formula; space group; case; theory; result; experiment
K3B6O10Cl; R3m; -; rVV10; mean atomic volume 13.1 Å^3/atom; volume 12.99 Å³/atom (296 K, diffraction)
defect stannite HgIn2Te4; -; on the r2SCAN+rVV10 structure; B3LYP; calculated band gap 1.45 eV; band gap 0.9 eV (defect stannite, single crystal, 300 K, direct, E perpendicular to c, electroreflectance)